First-principles data

Compound; Symmetry; System; Functional; Result; experimental value
Ag8Hg3PdSn4Se16; Cm; -; r2SCAN+rVV10; ΔE_f -0.23 eV atom⁻¹; -
MnFeSi2(102) slab; P21; -; r2SCAN meta-GGA; vacuum work function 4.45 eV; -
Zr16SnSi7; I422; -; r2SCAN meta-GGA; ΔE_f -0.78 eV atom⁻¹; -
Na3BrCl2; P-3m1; -; HSE06 hybrid DFT; "ν of the strongest IR band at the HSE06 level 146 cm-1; HSE06 I_IR of the most intense line 473 km/mol per formula unit; total IR intensity per unit volume (HSE06) 5.04 km/mol per Å³; HSE06 IR intensity ratio I_max/ΣI 65 %; maximum phonon frequency ω_max at Γ (HSE06, no NAC) 224 cm-1"; -
LaNi4Si; Cmmm; -; r2SCAN meta-GGA; magnetization M 0.00 Bohr magnetons per atom; -
Sc12Co6Te; Im-3; -; r2SCAN meta-GGA; ΔE_f -0.28 eV atom⁻¹; -
Sc2Pd3Sn; P-3m1; -; r2SCAN meta-GGA; "density 8.28 g/cc; energy above the convex hull of competing phases 10 meV atom⁻¹; cohesive energy per atom 4.81 eV atom⁻¹; DOS at the Fermi level 0.49 per eV per atom"; -
RbNdTe2; R-3m; -; r2SCAN+rVV10; ΔE_f -1.67 eV atom⁻¹; -
beta-bismuth tetratitanate; -; -; HSE06 hybrid DFT; theoretical smallest direct gap 3.99 eV; -
Ni20B8Cl; P-1; without spin polarization; r2SCAN meta-GGA; ΔE_f -0.13 eV atom⁻¹; -
Ba2OTe; P4/nmm; -; HSE06 hybrid DFT; "theoretical smallest direct gap 2.65 eV; bandgap calculated with spin–orbit coupling (SOC) 2.40 eV"; band gap = 2.93 eV (single crystal, optical absorption edge), optical gap = 3.0 eV (approximate value)
Ba4Sb2O; I4mm; -; HSE06 hybrid DFT; theoretical smallest direct gap 1.17 eV; -
LiTi3Rh4(10-11) slab; R-3m; -; r2SCAN meta-GGA; vacuum work function 3.68 eV; -
TbIrSi; Pnma; -; r2SCAN meta-GGA; "density 11.69 g/cc; energy above the convex hull of competing phases -14 meV atom⁻¹; DOS at the Fermi level 0.36 per eV per atom"; -
ScPdPt6; P4/mmm; O interstitial defect; r2SCAN meta-GGA; "binding energy of a single interstitial O atom -0.49 eV; change in cell volume induced by one extra oxygen atom 10.3 Å^3; change in total cell magnetisation on addition of one oxygen atom 0.00 μ_B"; -
Sc16Cu32AgGa15; Im-3m; -; r2SCAN meta-GGA; "density 7.01 g/cc; energy above the convex hull of competing phases 32 meV atom⁻¹; cohesive energy per atom 4.05 eV atom⁻¹; DOS at the Fermi level 0.36 per eV per atom"; -
Fe2VSe3; P21/m; -; r2SCAN meta-GGA; "modulus of rigidity (G) 15 GPa; modulus of elasticity 36 GPa"; -
BiSbTe2S; R3m; -; r2SCAN+rVV10; ΔE_f -0.26 eV atom⁻¹; -
AcTiGe3(10-12) slab; P63/mmc; -; r2SCAN meta-GGA; surface formation energy 1.24 J/m^2; -
Sr3Si2As4; C2/c; -; r2SCAN meta-GGA; theoretical E_gap 1.25 eV; -
PbSb2O6-type calcium metaantimonate(11-22) slab; P-31m; -; r2SCAN meta-GGA; surface formation energy 1.16 J/m^2; -
Li2CeP2; P-3m1; -; r2SCAN meta-GGA; ΔE_f -1.15 eV atom⁻¹; -
Th2Ge(211) slab; I4/mcm; -; r2SCAN meta-GGA; vacuum work function 3.44 eV; -
Ba7CaW8O32; I-4; -; B3LYP; ΔE_f -2.90 eV atom⁻¹; -
CrAg20Au15; Pmm2; -; r2SCAN meta-GGA; mean atomic volume 17.3 Å³/atom; -
Ba7VO2(O2)7; Cm; -; PBE0; theoretical E_gap 3.88 eV; -
Ni15O16; R-3m; -; r2SCAN meta-GGA; ΔE_f -1.13 eV atom⁻¹; -
La6MoO12(0001) slab; R-3; -; the study of adsorption in HSE06 (starting from r2SCAN's structures); ΔE_ads(OH) at the HSE06 level 1.27 eV; -
Nb8Re; I4/mmm; -; r2SCAN meta-GGA; mean atomic volume 17.6 Å³/atom; -
Mg2HfIn3(110) slab; Cmmm; -; r2SCAN meta-GGA; vacuum work function 3.98 eV; -
Er3CuAu2Al3; P-62m; -; r2SCAN meta-GGA; "modulus of rigidity (G) 49 GPa; modulus of elasticity 128 GPa"; -
CuIn5Se8; P-42m; -; r2SCAN+rVV10; magnetization M 0.00 Bohr magnetons per atom; -